Simulation summary

Compound, Symmetry, Case, Functional, Remark, Result, lab value
orthorhombic AlInGa2As3Sb, No. 38, -, HISS+SOC, -, calculated band gap 0.59 eV, -
3R-copper indium oxide, -, uniaxial strain ∥ [11-20]: -1.5%, DFT (r2SCAN), without LO-TO splitting, highest phonon wavenumber at q = 0 (without LO–TO splitting) 673 cm⁻¹, "unstrained CuInO2 (3-layer polytype, R-3m): highest zone-centre phonon = 678 cm⁻¹ (powder, Raman)"
tetragonal Mg5STe4, No. 119, -, hybrid DFT (HSE06), -, calculated lowest direct bandgap 3.041 eV, -
AuIrO2, P63/mmc, -, SevenNet-l3i5 (machine-learned potential), -, elastic stiffness constant C44 28.99 GPa; Poisson's ratio from the Hill-averaged bulk and shear moduli 0.419; polycrystalline longitudinal elastic wave velocity vl 4.412 km s⁻¹; vt (polycrystal) 1.649 km s⁻¹; θD^el 231.6 K, -